Calculated properties

compound	space group	lab value	method	remark	mean atomic volume [Å3/atom]
ordered Cs0.25Rb0.75Au	R-3m	-	PET-OMat-S (machine-learned potential)	-	38.2
Cs2HfCl5I	I4mm	-	PET-OMat-S+D3(BJ) (machine-learned potential)	-	34.1
ordered Mg0.75Zn0.25Se0.625S0.125Te0.25	Fmm2	-	SevenNet-0 (machine-learned potential)	-	27.2
KIO2F2	Pca2_1	volume 17.53 Å³/atom (diffraction)	SevenNet-l3i5 (machine-learned potential)	-	18.5
V4CuAgGa2	Pm	-	HSE12s	-	13.9
ordered AgAlS0.5Te1.5	C2	-	r²SCAN	-	28.0
ordered Pt4Zn0.5Cd2.5Al	Amm2	-	HSE	-	16.1
Cs4AlGa3H8	Cm	-	GGA-PBEsol	-	21.9
VMn2Ga	Fm-3m	volume 14.15 Å³/atom (diffraction)	r²SCAN	doubtful	13.9
FeRuAg2O8	I-4	-	OFR2	-	11.9
TiGeN2O	Cc	-	r²SCAN	-	15.4
La4CuZn	P4/mmm	-	GGA-PBEsol	-	26.6
Hf2Ag5Au3	Amm2	-	GGA-PBEsol	doubtful: it relaxed to a cell whose proportions differ from the given one's by over 8%	17.6
NaAgTa2N4	I-4	-	vdW-DF3-opt1	-	14.9
FeCo4Al3	P4/mmm	-	r²SCAN	-	11.4
Pd6Te5S	R32	-	r²SCAN	-	20.9
La4RuAu3	Pmm2	-	GGA-PBEsol	-	25.6
Sr2IrO3	Immm	-	vdW-DF-cx	-	15.0
Ag5Al	Cmmm	-	SOGGA	-	16.1
Au2In	I4/mcm	-	GGA-PBEsol	-	20.4
SrNiCuSi	P-6m2	-	PET-OMat-S (machine-learned potential)	-	19.2
Rb2MgFeH6	P-3m1	-	DFT-LDA	-	13.8
Ge3Si2C	Cm	-	GGA-PBEsol	-	17.6
Pb3Sn2Se2Te3	C2/m	-	PET-OMAD-S (machine-learned potential)	-	30.4